Computed values

Calculations on the monoclinic Mg2Nb2O7 (010) surface (C2/m) (8.7 Å thin film) with PBEsol yield an ionization energy of 7.11 eV.
Calculations on the (100) surface of Y2Sc2CSb2 (I4/mmm) (6.7 Å film) with HSE06 yield a vacuum work function of 3.33 eV.
Calculations on trigonal Ru4RhNi (P3m1) with r2SCAN yield a lattice parameter a of 2.683 Å, a c-axis lattice parameter of 12.62 Å, a mass per unit volume of 11.94 g/cm3, an average nearest-neighbor distance ⟨d_NN⟩ of 2.586 Å and a shortest interatomic distance of 2.535 Å.
Calculations on a neutral Rh antisite on the Ta site (next to 8 Rh and 4 Ta) in tetragonal Ta3IrRh2 (P4/mmm) (24 atoms per supercell) with HSE12s yield a DOS within ~0.4 eV of E_F of 0.625 states/eV per atom.
With r2SCAN+SOC, we obtain for a neutral Y vacancy defect (11-fold site) in hexagonal Y6RuSb2 (P-62m) (27-site supercell, all Δμ = 0 relative to the elemental phases) (remark: doubtful: it includes the strain energy of another functional's geometry) a ΔE_f of 1.73 eV.
Calculations on Zn3V2O8 (R-3m) with HSE06 yield a B_0 of 131 GPa. Experiment gives Zn3V2O8 (Cmce) a bulk modulus of 115 GPa (powder, high-pressure XRD to 15 GPa).
With N12, we obtain for monoclinic Ti5Mo5Ge3Si3 (Cm) a DOS within ~0.4 eV of E_F of 0.614 states/eV per atom.
With HISS+SOC, we obtain for the orthorhombic ordered Cs0.2Rb0.8I (100) surface (Immm) (7.8 Å thin film) an electron affinity of 1.57 eV.
With HSEsol, we obtain for Nb substituting for Ca in CaCu2O3 (Pmmn) (1 in 8) a DOS within ~0.4 eV of E_F of 0.176 states/eV per atom.
With HSE06+SOC, we obtain for MgHOF (Pnma) a calculated largest gap near E_F of 6.847 eV and a calculated HOMO-LUMO gap of 6.847 eV.
Calculations on the beta-polonium (10-10) surface (12.4 Å thin film) with HSE12 (remark: doubtful) yield a vacuum work function of 4.28 eV.
Calculations on InAlS2Se (Cmc21) with rev-vdW-DF2 yield a hole conductivity effective mass (directional harmonic mean) of 0.795 m_0.